First-principles data

- digallium tritelluride [I4₁md, no. 109], (001)-plane biaxial strain: -0.75%: r2SCAN lattice constant a 7.689 Å, lattice constant c 11.95 Å, density 4.910 g/cm³, mean distance to the nearest neighbour 2.599 Å, shortest distance from Te to its first shell of neighbours 2.577 Å, longest distance from Te to its first shell of neighbours 2.676 Å [observed: unstrained Ga2Te3 (zinc blende, F-43m): density = 5.57 g/cm³]
- ScInN₂ [R3̄m, no. 166], (0001)-plane biaxial strain: +1.5%: PBEsol lattice constant a 3.284 Å, lattice constant c 31.15 Å, density 6.433 g/cm³, mean distance to the nearest neighbour 2.283 Å, shortest distance from Sc to its first shell of neighbours 2.250 Å, longest distance from Sc to its first shell of neighbours 2.284 Å
- ZrInAl₂ [P4/mmm, no. 123]: r2SCAN lattice constant a 4.261 Å, lattice constant c 4.130 Å, density 5.759 g/cm³, mean distance to the nearest neighbour 2.967 Å
- IrGa₂ [P6̄2m, no. 189]: PBEsol lattice constant a 7.090 Å, lattice constant c 3.036 Å, density 12.50 g/cm³, mean distance to the nearest neighbour 2.579 Å
- Sr₂N₂Cl [C2/c, no. 15], (001)-plane biaxial strain: -3%: r2SCAN lattice constant a 14.21 Å, lattice constant b 3.981 Å, lattice constant c 6.916 Å, density 4.152 g/cm³, mean distance to the nearest neighbour 2.060 Å, shortest distance from N to its first shell of neighbours 1.310 Å
- GeSi₃ [R3m, no. 160], (0001)-plane biaxial strain: -0.8%: r2SCAN lattice constant a 3.852 Å, lattice constant c 19.07 Å, density 3.189 g/cm³, mean distance to the nearest neighbour 2.357 Å, shortest distance from Si to its first shell of neighbours 2.350 Å, longest distance from Si to its first shell of neighbours 2.402 Å
- Pb₃Ge₅ [Amm2, no. 38]: r2SCAN lattice constant a 4.360 Å, lattice constant b 8.602 Å, lattice constant c 12.59 Å, density 6.927 g/cm³, mean distance to the nearest neighbour 2.602 Å, shortest distance from Pb to its first shell of neighbours 2.686 Å
- CsRbCd₂P₂ [P4mm, no. 99], (001)-plane biaxial strain: -0.8%: HSE06 lattice constant a 4.504 Å, lattice constant c 8.596 Å, density 4.809 g/cm³, mean distance to the nearest neighbour 2.980 Å, shortest distance from P to its first shell of neighbours 2.720 Å, longest distance from P to its first shell of neighbours 2.736 Å
- LaFBr2 [P63/mmc], +1.5% uniaxial strain along [11-20]: HSE06+D3 lattice constant a 4.201 Å, mean distance to the nearest neighbour 2.755 Å, shortest distance from F to its first shell of neighbours 2.414 Å, longest distance from F to its first shell of neighbours 2.450 Å
- Ba₂ZrS₂Te₂ [I4/mmm, no. 139]: r2SCAN lattice constant a 5.047 Å, lattice constant c 17.54 Å, density 5.092 g/cm³, mean distance to the nearest neighbour 2.896 Å
- La₂Ag₃Zn [Cm, no. 8]: r2SCAN lattice constant a 10.91 Å, lattice constant b 4.775 Å, lattice constant c 7.335 Å, density 7.763 g/cm³, mean distance to the nearest neighbour 2.891 Å, β of the conventional cell 131.7 °
- c-boron nitride: HSE06 lattice constant a 3.596 Å, density 3.544 g/cm³, mean distance to the nearest neighbour 1.557 Å, mean distance from N to its 4 nearest neighbours 1.557 Å [observed: a = 3.62 Å (cubic), density = 3.45 g/cm³ (zincblende, experimental, not X-ray)]
- Si₅C [P3m1, no. 156]: r2SCAN lattice constant a 3.598 Å, lattice constant c 8.976 Å, density 2.516 g/cm³, mean distance to the nearest neighbour 2.130 Å, shortest distance from Si to its first shell of neighbours 1.914 Å, longest distance from Si to its first shell of neighbours 2.341 Å
- NbMo₃ [Fm3̄m, no. 225]: r2SCAN lattice constant a 6.368 Å, density 9.795 g/cm³, mean distance to the nearest neighbour 2.757 Å
- Si₄C₃Ge [I4̄2m, no. 121], at 7.5 GPa: HSE06 lattice constant a 4.597 Å, lattice constant c 9.068 Å, density 3.830 g/cm³, mean distance to the nearest neighbour 1.937 Å, shortest distance from Ge to its first shell of neighbours 2.214 Å, longest distance from Ge to its first shell of neighbours 2.214 Å
- LaAl [P2₁/m, no. 11]: PBEsol lattice constant a 4.489 Å, lattice constant b 4.298 Å, lattice constant c 6.262 Å, density 4.890 g/cm³, mean distance to the nearest neighbour 2.938 Å, mean distance from Al to its 2 nearest neighbours 2.624 Å [observed: LaAl (Cmcm): density = 5.145 g/cm³ (X-ray density)]
- AlB₂P₂As [I4̄m2, no. 119], (001)-plane biaxial strain: +1%: r2SCAN lattice constant a 3.485 Å, lattice constant c 15.13 Å, density 3.352 g/cm³, mean distance to the nearest neighbour 2.101 Å, shortest distance from Al to its first shell of neighbours 2.310 Å, longest distance from Al to its first shell of neighbours 2.310 Å
- wurtzite indium(III) antimonide: r2SCAN lattice constant a 4.623 Å, lattice constant c 7.610 Å, density 5.578 g/cm³, mean distance to the nearest neighbour 2.836 Å, shortest distance from Sb to its first shell of neighbours 2.836 Å, longest distance from Sb to its first shell of neighbours 2.846 Å [observed: InSb (P63mc): a = 4.571, c = 7.522 Å (nanostructure, X-ray diffraction); InSb (sphalerite, F-43m): density = 5778 kg/m³]
- LaGaSe₂ [P2₁, no. 4], (001)-plane biaxial strain: +3%: HSE06 lattice constant a 4.268 Å, lattice constant b 7.113 Å, lattice constant c 7.186 Å, density 5.806 g/cm³, mean distance to the nearest neighbour 2.700 Å, shortest distance from Ga to its first shell of neighbours 2.508 Å
- K₂GeBr₄ [C2/m, no. 12], (001)-plane biaxial strain: +1%: r2SCAN lattice constant a 13.59 Å, lattice constant b 4.284 Å, lattice constant c 8.854 Å, density 3.441 g/cm³, mean distance to the nearest neighbour 2.965 Å, shortest distance from Ge to its first shell of neighbours 2.787 Å
- Mg₂BrI₃ [Pm, no. 6], uniaxially strained by -1.5% along [010]: HSE06+D3 lattice constant a 6.993 Å, lattice constant b 4.023 Å, lattice constant c 7.077 Å, density 4.247 g/cm³, mean distance to the nearest neighbour 2.801 Å, shortest distance from Mg to its first shell of neighbours 2.712 Å
- InAlMo2O8 [P-3m1]: r2SCAN lattice constant a 5.574 Å, lattice constant c 7.211 Å, density 3.952 g/cm³, mean distance to the nearest neighbour 1.864 Å
- germanium, at 2 GPa: r2SCAN lattice constant a 5.625 Å, density 5.420 g/cm³, mean distance to the nearest neighbour 2.436 Å, shortest distance from Ge to its first shell of neighbours 2.436 Å, longest distance from Ge to its first shell of neighbours 2.436 Å, change in volume -2.599 % [observed: Ge (diamond, Fd-3m) at ambient pressure: a = 5.658 Å; Ge (fcc, Fd-3m) at ambient pressure: density = 5.32 g/cm³ (293 K)]
- IrSnTe₄ [P1̄, no. 2]: PBEsol lattice constant a 4.078 Å, lattice constant b 6.778 Å, lattice constant c 7.037 Å, density 8.372 g/cm³, mean distance to the nearest neighbour 2.706 Å, mean distance from Sn to its 6 nearest neighbours 2.948 Å
- Li₂ZnSiS₄ [I4̄, no. 82]: r2SCAN lattice constant a 5.553 Å, lattice constant c 10.04 Å, density 2.526 g/cm³, mean distance to the nearest neighbour 2.235 Å
- TiMoGeSi₃ [C2, no. 5]: r2SCAN lattice constant a 4.722 Å, lattice constant b 8.387 Å, lattice constant c 4.880 Å, density 5.895 g/cm³, mean distance to the nearest neighbour 2.520 Å, β of the conventional cell 118.8 °
- KBaTa₂O₆ [Fm3̄m, no. 225]: r2SCAN lattice constant a 8.084 Å, density 7.974 g/cm³, mean distance to the nearest neighbour 2.189 Å
- WO2F2 [Cmcm]: r2SCAN+rVV10 lattice constant a 5.440 Å, lattice constant b 5.481 Å, lattice constant c 8.343 Å, density 6.777 g/cm³
- C11b Cr₂Al, (110)-plane biaxial strain: +0.8%: r2SCAN lattice constant a 2.934 Å, lattice constant c 8.708 Å, density 5.804 g/cm³, mean distance to the nearest neighbour 2.438 Å, shortest distance from Al to its first shell of neighbours 2.618 Å, longest distance from Al to its first shell of neighbours 2.934 Å [observed: unstrained Cr2Al (I4/mmm): density = 5.633 g/cm³ (X-ray); unstrained Cr2Al (MoSi2 type, I4/mmm): a = 3.001, c = 8.637 Å]
- GaAl₂P₃ [I4̄m2, no. 119], at 1 GPa: r2SCAN lattice constant a 3.852 Å, lattice constant c 16.32 Å, density 2.970 g/cm³, mean distance to the nearest neighbour 2.357 Å, shortest distance from P to its first shell of neighbours 2.356 Å, longest distance from P to its first shell of neighbours 2.360 Å
- Sc2HfInC [P4/mmm]: r2SCAN lattice constant a 4.523 Å, lattice constant c 4.512 Å, density 7.111 g/cm³, mean distance to the nearest neighbour 2.446 Å, mean distance from In to its 12 nearest neighbours 3.196 Å
- stannite CZSiS [I4̄2m, no. 121]: r2SCAN lattice constant a 5.225 Å, lattice constant c 10.48 Å, density 4.047 g/cm³, mean distance to the nearest neighbour 2.210 Å [observed: Cu2ZnSiS4 (α, orthorhombic): density = 3.94 g/cm³ (experimental density)]